DFT-LDA run on rhombohedral CuLaO3(11-20) surface, film 11.0 angstroms in thickness (remark: doubtful: the cells may differ in a second way, such as a distortion that only some of them made, so their differences needn't come from the stated change) finished: density of states within about 0.2 eV of the Fermi level = 0.357 states/eV per atom
DFT (PBEsol) run on WNi (space group P4/mmm) finished: density of states within about 0.2 eV of the Fermi level = 0.916 states/eV per atom
DFT (PBE) run on hexagonal molybdenum phosphide(11-20) surface, film 6.5 angstroms in thickness finished: density of states within about 0.2 eV of the Fermi level = 0.790 states/eV per atom
LDA+SOC run on PtRu2(010) surface (space group Immm, orthorhombic), film 9.6 angstroms in thickness finished: density of states within about 0.2 eV of the Fermi level = 1.258 states/eV per atom
r2SCAN meta-GGA run on niobium diarsenide(110) surface (space group I4/mmm, tetragonal), film 12.0 angstroms in thickness finished: density of states within about 0.2 eV of the Fermi level = 0.448 states/eV per atom
DFT (PBE) run on Zr2CN (space group C2/m), (010) surface, 6.6 Å film finished: density of states within about 0.2 eV of the Fermi level = 0.536 states/eV per atom
DFT (PBE) run on L10 CuNi(101) surface, film 8.0 angstroms in thickness (remark: doubtful) finished: density of states within about 0.2 eV of the Fermi level = 1.264 states/eV per atom
DFT (PBE) run on PdFe3(010) surface (space group Cmmm, orthorhombic), film 4.2 angstroms in thickness finished: density of states within about 0.2 eV of the Fermi level = 0.889 states/eV per atom, spin polarisation near the Fermi level = -59.76 %, largest spin moment on one atom = 2.831 μB
DFT (PBE) run on CoNiAl2 (space group P4/mmm), (110) surface, 8.0 Å film finished: density of states within about 0.2 eV of the Fermi level = 0.627 states/eV per atom
DFT-LDA run on rhombohedral bismuth (space group R-3m, rhombohedral) finished: density of states within about 0.2 eV of the Fermi level = 0.113 states/eV per atom
r2SCAN meta-GGA run on iron (space group Fm-3m, cubic) (remark: doubtful) finished: density of states within about 0.2 eV of the Fermi level = 1.543 states/eV per atom, mean Fermi velocity = 3.869 10⁵ m/s
DFT (PBEsol) run on CV2 (space group P-3m1), (10-10) surface, 7.5 Å film finished: density of states within about 0.2 eV of the Fermi level = 1.051 states/eV per atom
DFT (PBE) run on tungsten(110) surface (space group Im-3m, cubic), film 11.2 angstroms in thickness finished: density of states within about 0.2 eV of the Fermi level = 0.667 states/eV per atom
DFT (PBEsol) run on MoTi3N2(100) surface (space group Imm2, orthorhombic), film 6.2 angstroms in thickness finished: density of states within about 0.2 eV of the Fermi level = 0.786 states/eV per atom
DFT-LDA run on β-cobalt finished: density of states within about 0.2 eV of the Fermi level = 1.121 states/eV per atom, mean Fermi velocity = 3.889 10⁵ m/s, spin polarisation near the Fermi level = -73.54 %, largest spin moment on one atom = 1.660 μB; vs measured: Co (cubic close-packed (fcc), nanocrystalline, Fm-3m): ordered moment 1.8 μB (film, 21.6 nm, for Co, 300 K, SQUID magnetometry)
r2SCAN meta-GGA run on WMoSi4 (space group P21/m), (010) surface, 9.1 Å film finished: density of states within about 0.2 eV of the Fermi level = 0.419 states/eV per atom
AM05 run on FeTi2S4 (space group C2/m), (001) surface, 15.2 Å film (remark: doubtful) finished: density of states within about 0.2 eV of the Fermi level = 0.491 states/eV per atom
DFT (PBE) run on δ′-dititanium nitride(110) surface, film 5.8 angstroms in thickness finished: density of states within about 0.2 eV of the Fermi level = 0.982 states/eV per atom
DFT (PBE) run on hcp ruthenium(10-10) surface, film 4.7 angstroms in thickness finished: density of states within about 0.2 eV of the Fermi level = 1.438 states/eV per atom
r2SCAN meta-GGA run on NiFeB2 (space group Pmn21, orthorhombic) (remark: doubtful) finished: density of states within about 0.2 eV of the Fermi level = 0.260 states/eV per atom
vdW-DF-cx run on 1T-platinum diselenide (space group P-3m1, trigonal) finished: density of states within about 0.2 eV of the Fermi level = 0.254 states/eV per atom
DFT (PBE) run on ReMo4 (space group C2/m, monoclinic) finished: density of states within about 0.2 eV of the Fermi level = 0.820 states/eV per atom
DFT (PBEsol) run on Pd6GeSi2(10-10) surface (space group P-62m, hexagonal), film 22.7 angstroms in thickness finished: density of states within about 0.2 eV of the Fermi level = 0.213 states/eV per atom
RPBE run on PdTe2 (space group P-3m1), (10-10) surface, 10.6 Å film (remark: doubtful) finished: density of states within about 0.2 eV of the Fermi level = 0.307 states/eV per atom
DFT (PBE) run on W2NbHfC3 (space group R3m, rhombohedral) finished: density of states within about 0.2 eV of the Fermi level = 0.247 states/eV per atom
PBE+D3(BJ) run on iron(II) sulfide (space group P4/nmm, tetragonal), atomically thin sheet, N = 3 layers (remark: doubtful) finished: density of states within about 0.2 eV of the Fermi level = 0.514 states/eV per atom
DFT (PBEsol) run on CuAg2Co(100) surface (space group Ama2, orthorhombic), film 4.3 angstroms in thickness finished: density of states within about 0.2 eV of the Fermi level = 0.999 states/eV per atom, spin polarisation near the Fermi level = -74.83 %, largest spin moment on one atom = 1.690 μB
DFT (PBEsol) run on fcc silver(111) surface, film 9.6 angstroms in thickness finished: density of states within about 0.2 eV of the Fermi level = 0.311 states/eV per atom
DFT (PBE) run on Fe3Ni2, (001) film, about 13 Å thick ({100} on the underlying tetragonal axes), with Pt for the outermost Ni finished: density of states within about 0.2 eV of the Fermi level = 0.845 states/eV per atom, spin polarisation near the Fermi level = -36.78 %, largest spin moment on one atom = 2.732 μB
DFT (PBEsol) run on ordered PtGe0.5Si0.5, film with its surfaces parallel to the (010) planes, ~12 Å thick, indexed on the ordered crystal's axes, outermost Ge replaced by Pd finished: density of states within about 0.2 eV of the Fermi level = 0.321 states/eV per atom
DFT (PBE) run on WTa, film with its surfaces parallel to the (010) planes, ~12 Å thick ({110} of the parent cubic lattice), outermost Ta replaced by Mo finished: density of states within about 0.2 eV of the Fermi level = 0.683 states/eV per atom
DFT-LDA run on orthorhombic SnPd finished: density of states within about 0.2 eV of the Fermi level = 0.254 states/eV per atom